* Bi6MoO12 [R-3, no. 148]: r2SCANh static k value 76
* ordered MgTe0.5Se0.5 [R3m, no. 160]: DFT-HSE06 theoretical Eg 2.6 eV
* chalcopyrite copper gallium ditelluride, temperature: 300: DFT-PBEsol phonon contribution to the thermal conductivity along c at 300 K (Peierls–Boltzmann equation, GGA-PBEsol) 12.89 W/m·K [expt.: thermal conductivity 5.5 W/(m K) (polycrystal, 97% dense, 300 K, absolute steady-state method)]
* CuV5O12 [C2, no. 5]: r2SCAN+U mass density 3.56 g/cm^3, ΔE vs. competing phases 23 meV/atom